crystal	space group	case	theory	remark	calculated band gap [eV]	lab value
silver gallium ditelluride	R-3m, rhombohedral	-	r2SCAN+D4	-	0.00	AgGaTe2 (I-42d): band gap = 1.36 eV
ZnAl2Te4	P-42m	-	hybrid DFT (HSE06)	-	2.30	-
Pb2MgCrO6	I4/m, tetragonal	-	hybrid DFT (HSE06)	doubtful	0.28	-
Sc2AsSe	P63/mmc, hexagonal	with the lattice vectors of Sc2AsTe	MN15-L	-	0.00	-
LiCuGa2Se4	I-42m, tetragonal	under uniaxial strain of -0.5% in the [100] direction	mBJ	-	1.26	-
Cd4ZnSe2Te3	R3m, rhombohedral	with the lattice vectors of Hg4ZnSe2Te3	HSE03	-	0.77	-
CdZn3W4O16	P2, monoclinic	with the lattice vectors of MgZn3W4O16	LMBJ	-	4.07	-
AlNb2MoW2	C2/m, monoclinic	-	DFT-PBEsol	-	0.00	-
BaMgPF	P4/nmm, tetragonal	with the lattice vectors of BaMgAsF	DFT (LDA)	-	1.65	-
NaBSiS4	I-4, tetragonal	-	DFT (r2SCAN)	-	3.94	-
MgAuIn	F-43m	-	DFT (LDA)	-	0.00	-
ScAsO4	Cmmm	-	QSGW	-	4.07	-